Task: estimate the DFT-HSE06 result for ordered Ga₀.₅Al₀.₅As₀.₅P₀.₅ in R3m.
Answer: computed band gap 1.94 eV

Q: What does r²SCAN+rVV10 give for SrPdSb in P6̄m2?
A: The formation energy is -1.00 eV per atom.

Task: estimate the DFT-r2SCAN result for K2CaBr4 in Pbam.
Answer: formation energy -2.15 eV per atom

Q: What does DFT-r2SCAN give for AlGeS in Cmcm?
A: The volume is 30.0 Å³ per atom.

Task: estimate the DFT-r2SCAN result for BaMg₂RhH₈ in P3̄m1.
Answer: net magnetic moment 0.00 μB per atom

Task: estimate the r²SCAN+rVV10 result for K₂NaSb in Cmcm.
Answer: volume 38.6 Å³ per atom

Task: estimate the G0W0 with spin-orbit coupling result for K2NiF4-type Ba₂ZrO₄.
Answer: computed band gap 5.21 eV

Task: estimate the G0W0 with the Bethe-Salpeter equation (from r²SCAN) result for YBO3 in Pnma.
Answer: computed optical gap by G0W0 and the Bethe-Salpeter equation 6.85 eV, energy of the lowest direct exciton by G0W0 and the Bethe-Salpeter equation 6.86 eV and computed binding energy of the exciton that the optical gap counts 0.83 eV

Task: estimate the DFT-r2SCAN result for the (112̄3) face of Ti₆CN in P3̄1c.
Answer: surface energy 2.34 J/m²

Q: What does derived from diffusion Monte Carlo on cohesion (with LDA's fixed nodes) and from the RPA on formation and cohesion (on r²SCAN's orbitals) give for Mg₂TeO₅ in C2/c?
A: The shortfall of the RPA's cohesive energy is 0.05 eV per atom.

Task: estimate the DFT-r2SCAN result for LaAgZnAs2 in P21/m.
Answer: volume 22.7 Å³ per atom

Q: What does DFT-r2SCAN give for antifluorite Rb₂O?
A: The formation energy is -1.06 eV per atom.
Experiment gives it a formation enthalpy of -78.9 kcal/mol (marked doubtful in source).

Q: What does DFT-r2SCAN give for the (101̄0) face of ZrMn₂ in P6₃/mmc?
A: The surface energy is 1.83 J/m².

Task: estimate the DFT-r2SCAN result for the (110) face of Fe₂TiSi in Fm3̄m (nonmagnetic calculation).
Answer: work function 4.42 eV

Q: What does r²SCAN+U give for Ca₄MnO₅ in I4/m?
A: The shear modulus is 79 GPa and the Young's modulus is 195 GPa.

Task: estimate the DFT-r2SCAN result for MnFeB in C2/m.
Answer: density 7.14 g/cm³, energy above competing phases 88 meV/atom, cohesive energy 4.92 eV/atom and states at Fermi level 0.39 per eV per atom

Q: What does DFT-r2SCAN give for the (111̄) face of ZnAl₂Se₂S₂ in C2 (remark: may be polar)?
A: The surface energy is 0.58 J/m².

Q: What does DFT-r2SCAN give for TaGaAl2 in I4/mmm?
A: The formation energy is -0.35 eV per atom.

Task: estimate the r²SCAN+rVV10 result for Sc₂O₂S in P6₃/mmc.
Answer: formation energy -3.39 eV per atom
In experiments on it, the formation enthalpy is -1828 kJ/mol (hexagonal, 298 K).

Q: What does DFT-r2SCAN give for cubic antiperovskite Ca₃SbN?
A: The shear modulus is 54 GPa and the Young's modulus is 126 GPa.

Task: estimate the DFT-r2SCAN result for C14 ScFe2 in P63/mmc.
Answer: volume 14.6 Å³ per atom
When ScFe2 (Fd-3m) is measured, the volume is 14.53 Å³/atom (diffraction).

Q: What does r²SCAN+rVV10 give for CaSb₂Te₄ in R3̄m?
A: The formation energy is -0.60 eV per atom.

Task: estimate the DFT-HSE06 result for ZrNF in P2₁/c.
Answer: computed least direct gap 3.75 eV

Task: estimate the r²SCAN+rVV10 result for Te₃Se in C2/m.
Answer: volume 29.6 Å³ per atom

Task: estimate the DFT-r2SCAN result for MnFe₃Al in P2₁/c.
Answer: computed band gap 0.00 eV

Task: estimate the DFT-r2SCAN result for LiNb2O5 in Cmcm.
Answer: density 4.52 g/cm³, energy above competing phases 50 meV/atom, cohesive energy 6.33 eV/atom and states at Fermi level 0.14 per eV per atom

Task: estimate the DFT-r2SCAN result for the (110) face of Ag₂BeSiTe₄ in I4̄.
Answer: surface energy 0.42 J/m²

Task: estimate the DFT-r2SCAN result for Mn₂Zn₅ in C2/c.
Answer: formation energy -0.06 eV per atom

Task: estimate the DFT-r2SCAN result for beta-Mn₃Al₉Si.
Answer: volume 14.2 Å³ per atom

Q: What does DFT-HSE06 give for GaAlO2 in R-3m?
A: The computed band gap is 0.00 eV.

Task: estimate the DFT-r2SCAN result for Sr₃CaRhO₆ in R3̄c.
Answer: density 5.35 g/cm³, energy above competing phases -28 meV/atom and cohesive energy 5.31 eV/atom

Q: What does DFT-HSE06 give for Na2Sr(SO4)2 in R-3m?
A: The computed band gap is 7.40 eV.